DFT results

In the lab, Mo2FeRbO8 (P-3m1) shows a = 5.69, c = 7.48 Å. Within HSEsol, Mo2FeRbO8 [P-3m1] is found to have a length of lattice vector a of 5.656 Å and a cell length c of 7.457 Å.
Within LAK, In2La2BaSe7 [Pbam] is found to have a length of lattice vector a of 12.454 Å, a b lattice parameter of 13.320 Å and a cell length c of 4.270 Å.
In the lab, CuRb2Cl4 (Cmce) shows a = 15.54 Å (295 K, neutron powder diffraction, on the paper's own axes). CuRb2Cl4 [Cmce] was studied in r2SCAN+U+rVV10, where its length of lattice vector a equals 15.555 Å, its b lattice parameter equals 7.063 Å and its cell length c equals 7.063 Å.
In the lab, InSmBa2Se5 (Cmc21) shows a = 4.287, b = 18.805, c = 13.25 Å (153 K, diffraction, on the paper's own axes). InSmBa2Se5 [Cmc2_1] was studied in AM05, where its length of lattice vector a equals 4.284 Å, its b lattice parameter equals 18.955 Å and its cell length c equals 13.256 Å.
When MnB2 (P6/mmm) is measured, a = 3.006, c = 3.037 Å (powder X-ray diffraction). Within r2SCAN+D3, AlB2-type MnB2 is found to have a length of lattice vector a of 2.995 Å and a cell length c of 2.998 Å.
As measured, ZnS (F-43m) has a = 5.41 Å (quoted from Landolt-Börnstein). zinc-blende ZnS was studied in r2SCANh, where its length of lattice vector a equals 5.391 Å.
Experiment gives NiTiSb (F-43m) a = 5.872 Å (diffraction). Within GGA-PBE, NiTiSb [F-43m] is found to have a length of lattice vector a of 5.952 Å.
Within r2SCAN+rVV10, V4Ag11KO16 [Pbca] is found to have a length of lattice vector a of 10.407 Å, a b lattice parameter of 16.285 Å and a cell length c of 10.481 Å.
As measured, FeNdO3 (Pnma) has a = 5.578, b = 7.764, c = 5.455 Å (295 K, powder XRD, on the paper's own axes). Within r2SCAN+rVV10, neodymium orthoferrite (FeNdO3) is found to have a length of lattice vector a of 5.591 Å, a b lattice parameter of 7.742 Å and a cell length c of 5.433 Å.
Ba2B6O9(OH)4 [P21] was studied in r2SCANh, where its length of lattice vector a equals 6.826 Å, its b lattice parameter equals 8.703 Å, its cell length c equals 8.461 Å and its β equals 100.68 °.
Experiment gives CdSmCsSe3 (Cmcm) a = 4.3, b = 15.779, c = 11.201 Å (153 K, diffraction, on the paper's own axes). CdSmCsSe3 [Cmcm] was studied in r2SCAN+D4, where its length of lattice vector a equals 4.319 Å, its b lattice parameter equals 15.956 Å and its cell length c equals 11.267 Å.
Experimentally, Co2B (I4/mcm) has a = 5.012, c = 4.22 Å (C16 (CuAl2 type)). Co2B [I4/mcm] was studied in r²SCAN, where its length of lattice vector a equals 4.917 Å and its cell length c equals 4.262 Å.